{"compound": "TbScO3", "space_group": "Pnma", "system": "with r2SCAN cell and atomic positions", "method": "HISS", "remark": "4f levels left out", "calculated VBM–CBM gap [eV]": 7.28, "observed": "TbScO3 (Pnma): band gap 5.61 eV (film, ellipsometry)"}
{"compound": "zircon-type CeVO4", "method": "revTPSS", "magnetic moment per atom [Bohr magnetons per atom]": 0.17}
{"compound": "Gd3Ga5O12 garnet", "method": "HSE06+D3", "ΔHf [eV per atom]": -2.71}
{"compound": "tetragonal BiOCl", "system": "after r2SCAN+rVV10 structural relaxation", "method": "HSE06", "calculated VBM–CBM gap [eV]": 3.59, "observed": "band gap 3.21 eV (undoped)"}
{"compound": "CdCr2S4 thiospinel", "method": "PBE", "unit-cell parameter a [Å]": 10.314, "observed": "a = 10.19 Å (spinel)"}
{"compound": "α′-NaV2O5", "method": "r2SCAN+rVV10", "spin magnetic moment of V [Bohr magnetons]": 0.35}
{"compound": "hercynite (FeAl2O4)", "method": "revTPSS", "unit-cell parameter a [Å]": 8.163, "observed": "a = 8.157 Å (spinel, 8% Fe on B site, X-ray diffraction)"}
{"compound": "BaEr2ZnO5", "space_group": "Pnma", "method": "RPBE", "remark": "of the electrons alone, at long wavelengths", "index of refraction": 2.11, "birefringence Δn": 0.0206}